Calculated properties

Formula & Space group & Case & Method & Remark & Result & expt. \\
\hline
K5PdAgO2 & P4/mmm & +1% strain applied along the [001] axis & GAM & - & calculated smallest direct gap 0.244 eV & - \\
Sn3Pb3Se5Te & P3m1 & - & hybrid DFT (HSE06) & - & calculated smallest direct gap 0.161 eV & - \\
BaAuAlF6 & P312 & at 1.5 gigapascals & mTASK & - & calculated smallest direct gap 3.001 eV & - \\
Sc2Al3BN6 & R3 & lattice fixed to that of Ga2Al3BN6 & DFT (PBEsol) & - & calculated smallest direct gap 3.331 eV & - \\
Cu4Al2InBS8 & C2 & +1% biaxial strain in the (001) plane & DFT (PBEsol) & - & calculated smallest direct gap 1.269 eV & - \\
Y3O4At & P4/mmm & lattice fixed to that of La3O4At & LC-ωPBE & - & calculated smallest direct gap 7.822 eV; median energy of the optical transitions 12.93 eV & - \\
Na4CdAs2 & R-3m & (0001) in-plane biaxial strain of +1.2% & hybrid DFT (HSE06) & - & calculated smallest direct gap 1.208 eV; hole mass (harmonic mean over directions) 0.639 m_e; energy relative to the unstrained cell 1.357 meV/atom; mean in-plane stress, positive in tension 0.598 GPa & - \\
tungsten(IV) sulfide & P-6m2 & - & LC-ωPBE & - & calculated smallest direct gap 6.336 eV & WS2 (P63/mmc): smallest direct gap = 1.97 eV (spectroscopic ellipsometry) \\
Sn2SeTe & - & sheet & sX-LDA & - & calculated smallest direct gap 0.767 eV & - \\
La2TaN3O & Immm & - & DFT (PBEsol) & - & calculated smallest direct gap 0.199 eV & - \\
Ag3HfF7 & R3m & - & r²SCANh & - & calculated smallest direct gap 2.855 eV; median energy of the optical transitions 11.40 eV & - \\
Cd3ZnSeTe3 & P3m1 & - & r²SCAN0 & - & calculated smallest direct gap 2.214 eV & - \\
C4H5BrN2O & P-1 & (001) in-plane biaxial strain of -3% & r²SCANh & - & calculated smallest direct gap 4.941 eV & - \\
PbN3I & P21/m & - & r²SCANh & - & calculated smallest direct gap 3.333 eV; median energy of the optical transitions 5.537 eV & - \\
YMoN3 & Ama2 & - & GW (G0W0 from r²SCAN) & - & calculated smallest direct gap 2.368 eV; median energy of the optical transitions 6.163 eV & - \\
MgCd3Zn2Se6 & Cm & (001) in-plane biaxial strain of -1.5% & DFT (r2SCAN) & - & calculated smallest direct gap 1.462 eV & - \\
CF5NS2 & P-1 & - & CAM-B3LYP & - & calculated smallest direct gap 7.869 eV & - \\
ordered GeSe0.5Te0.5 & - & isolated sheet, strained -0.75% along both in-plane axes & N12-SX & doubtful: it relaxed to a cell whose proportions differ from the given one's by over 8% & calculated smallest direct gap 1.221 eV; energy relative to the unstrained cell 1.137 meV/atom; mean in-plane stress, positive in tension -0.368 N/m & - \\
sulvanite-type Cu3NbTe4 & - & - & hybrid DFT (HSE06) & doubtful & calculated smallest direct gap 1.101 eV & - \\
C8H6S2 & P21/c & - & rVV10 & - & calculated smallest direct gap 2.515 eV & - \\
scheelite-type calcium wolframate & - & sheared by +2.25% between the [110] and [001] axes & hybrid DFT (HSE06) & - & calculated smallest direct gap 5.590 eV; median energy of the optical transitions 10.07 eV & - \\
ordered Sc0.6In0.4N & Immm & (100) biaxial strain, ε∥ = +3%, ε⊥ = 0 & DFT (PBEsol) & - & calculated smallest direct gap 0.816 eV & - \\
monoclinic Ba2BiTaO6 & - & - & DFT (r2SCAN) & - & calculated smallest direct gap 2.886 eV & Ba2BiTaO6 (R-3): band gap = 3.2 eV (film, 40 nm, optical absorption) \\
beryllium monoxide & Fm-3m & - & PBE0 & - & calculated smallest direct gap 11.53 eV & BeO (wurtzite, P63mc): band gap = 10.6 eV \\
SrLiP & P63/mmc & - & DFT (r2SCAN) & - & calculated smallest direct gap 1.842 eV & - \\
Mg2Cd5STe6 & Cm & under uniaxial strain of +2% in the [010] direction, other dimensions fixed & hybrid DFT (HSE06) & - & calculated smallest direct gap 1.769 eV & - \\
SiH8 & I-4m2 & at 1 gigapascals & rev-vdW-DF2 & - & calculated smallest direct gap 6.938 eV & - \\
Ga3Al4P6As & R3m & (0001) in-plane biaxial strain of +3.6% & GW (G0W0 from r²SCAN) & - & calculated smallest direct gap 2.095 eV & - \\
MgHg2S2Se & Cmc21 & - & TPSSh & - & calculated smallest direct gap 1.396 eV & - \\
BaCr2O5 & Pmmn & - & hybrid DFT (HSE06) & - & calculated smallest direct gap 2.865 eV; largest spin moment on one atom 1.632 μB & - \\
ordered Ta1.5Nb0.5O5 & P1 & +1.5% strain applied along the [100] axis & DD-RSH-CAM & - & calculated smallest direct gap 5.349 eV & - \\
beryllium telluride & P42/mnm & - & CAM-B3LYP & - & calculated smallest direct gap 5.708 eV & BeTe (zinc blende, F-43m): smallest direct gap = 4.1 eV (300 K, optical reflection) \\